Calculated properties

Ca2SbBr (space group P4/mmm) | MACE-MPA-0 (machine-learned potential) | mean atomic volume: 31.1 Å^3/atom
In3Rh2 (space group P-3m1), 16 GPa | HSE06 | mean atomic volume: 17.3 Å^3/atom
V2S (space group P4/nmm) | HSE06+D3(BJ) | mean atomic volume: 12.6 Å^3/atom
AgNCO (space group P21/m), (001) biaxial strain, ε = +1% | LDA | mean atomic volume: 13.7 Å^3/atom [expt.: unstrained AgNCO (P21/m): volume 14.89 Å³/atom (diffraction)]